* YInB2N4 (Cm), at 5 GPa: GGA-PBE atomic volume 11.7 Å³ per atom
* cubic MnFe3 (No. 221): MEAM (force field) VRH shear modulus G 46.34 GPa, Young's modulus (Voigt–Reuss–Hill average) 127.0 GPa, elastic modulus C11 193.3 GPa, elastic modulus C12 149.3 GPa, elastic modulus C44 75.91 GPa, ν_VRH 0.371
* orthorhombic MoAg (No. 65), +2% [001] uniaxial strain, lateral dimensions fixed: GGA-PBE (remark: without LO-TO splitting) highest Γ-point phonon frequency 182 1/cm
* BiAsTa2O4S4, 2D sheet, with the lattice vectors of BiPTa2O4S4: HSE06 hybrid DFT theoretical E_gap 3.13 eV
* trigonal Li2SrMgP2O8 (No. 147): GGA-PBE volumetric mass density 3.404 g/cm^3, mean nearest-neighbor separation 1.736 angstrom, a-axis length 5.041 angstrom, c-axis length 6.998 angstrom, average distance from the Sr site to its 12 nearest neighbors 2.827 angstrom
* trigonal InGa2P3 (No. 156): GFN1-xTB (tight binding) atomic volume 23.4 Å³ per atom
* cubic ZnF2 (No. 225): PBE+D3 atomic volume 10.8 Å³ per atom; vs lab value: ZnF2 (P42/mnm): volume 11.56 Å³/atom (293 K, diffraction)
* rhombohedral Mg2HfGeO6 (No. 146), +2.25% (0001) biaxial strain, out-of-plane dimension fixed: PET-OMat-S+D3(BJ) (machine-learned potential) E_strain 14.33 meV/atom, avg. in-plane stress (+ = tension) 9.160 GPa
* monoclinic TaBiV2O10 (No. 6): PBE0 theoretical E_gap 1.73 eV
* monoclinic SnSi3O8 (No. 12), uniaxial strain ∥ [010]: +1%: PET-OMat-S (machine-learned potential) E_strain 1.232 meV/atom, uniaxial stress (tension positive) 4.409 GPa
* hexagonal Na2Se (No. 194): WC atomic volume 22.8 Å³ per atom; vs lab value: Na2Se (Fm-3m): volume 26.31 Å³/atom (diffraction)
* Ge-III: PW91 ΘD (elastic) 320.8 K; vs lab value: Ge (diamond, Fd-3m): Debye temperature 370 K (0 K)
* tetragonal Al4NPAs2 (No. 82): r2SCAN meta-GGA volumetric mass density 3.434 g/cm^3, mean nearest-neighbor separation 2.125 angstrom, a-axis length 5.305 angstrom, c-axis length 10.40 angstrom, Al-site bond distance averaged over the first neighbor shell 1.952 angstrom
* trigonal PtPb2 (No. 164): DFT-LDA (remark: without LO-TO splitting) highest Γ-point phonon frequency 122 1/cm
* orthorhombic BaTiSe3 (No. 38): GGA-PBE atomic volume 26.8 Å³ per atom
* monoclinic Ti3PdSi4 (No. 6): MACE-MPA-0 (machine-learned potential) VRH shear modulus G 46.42 GPa, Young's modulus (Voigt–Reuss–Hill average) 123.7 GPa